First-principles data

1. ZrTiV4Mo6 [C2/m, no. 12]: r2SCAN+SOC average volume per atom 15 Å^3/atom
2. RbNaMgO2 [C2/c, no. 15], P = 5 GPa: PBEsol average volume per atom 15 Å^3/atom
3. BeCd3S2Te2 [R3m]: r2SCAN average volume per atom 27 Å^3/atom
4. NaLiTe [P4/nmm]: mBEEF average volume per atom 24 Å^3/atom; vs measured: NaLiTe (Pnma): volume 25.07 Å³/atom (diffraction)